Formula & Symmetry & Case & Theory & VBM depth below vacuum [eV] & measured \\
\hline
monoclinic Al$_2$Ga$_3$NP$_4$ & Cm & (010)-oriented surface, film 5.6 angstroms in thickness & rMS-RPBEl & 5.48 & - \\
orthorhombic MgCa$_2$Se$_3$ & Immm & (100)-oriented surface, film 6.1 angstroms in thickness & GGA-PBEsol & 4.10 & - \\
AgBS$_2$ & - & (001) surface slab, about 9 Å thick, orientation given in the ordered crystal's axes, with tellurium in place of the outermost sulfur & HSE & 6.19 & - \\
orthorhombic PdCs$_2$H$_2$ & Pnnm & (001)-oriented surface, film 10.8 angstroms in thickness & LDA & 3.22 & - \\
rhombohedral BiMgO$_3$ & R$\bar{3}$ & (11$\bar{2}$0)-oriented surface, film 5.6 angstroms in thickness & LDA & 6.79 & - \\
orthorhombic HfIn$_2$O$_5$ & Cmcm & (001)-oriented surface, film 10.7 angstroms in thickness & r²SCAN+D3(BJ) & 6.40 & - \\
trigonal Mg$_2$SrAs$_2$ & P$\bar{3}$m1 & (10$\bar{1}$1)-oriented surface, film 13.5 angstroms in thickness & GGA-PBEsol & 3.87 & - \\
monoclinic ordered WS$_{1.5}$Te$_{0.5}$ & P2/m & 2D sheet, 2 layers thick & LDA & 5.92 & - \\
orthorhombic calcium metastannate & Pnma & (100)-oriented surface, film 5.7 angstroms in thickness & LDA & 5.91 & CaSnO3 (Pnma): ionisation energy 8.305 eV (film, 12 nm, in situ UPS) \\
monoclinic ordered GeS$_{0.5}$Te$_{0.5}$ & P2$_1$/m & (100)-oriented surface, film 17.3 angstroms in thickness & HSE & 4.72 & - \\
Rb2Te5 & C2/m & (110) surface, 13.5 Å film & sX-LDA & 4.01 & - \\
tetragonal Al$_2$SiS & I$\bar{4}$2d & (110)-oriented surface, film 7.8 angstroms in thickness & r²SCAN+D4 & 5.24 & - \\
monoclinic LiPoO$_2$Br & P2$_1$/m & (001)-oriented surface, film 7.2 angstroms in thickness & HISS & 6.90 & - \\
monoclinic Pb$_6$S$_2$SeTe$_3$ & C2/m & (010)-oriented surface, film 13.2 angstroms in thickness & GGA-PBEsol & 4.70 & - \\
PbFCl-type PbFI & - & 2D sheet, 1-layer & LDA & 6.73 & - \\
SnTeS$_4$ & - & 2D sheet & r²SCAN & 6.15 & - \\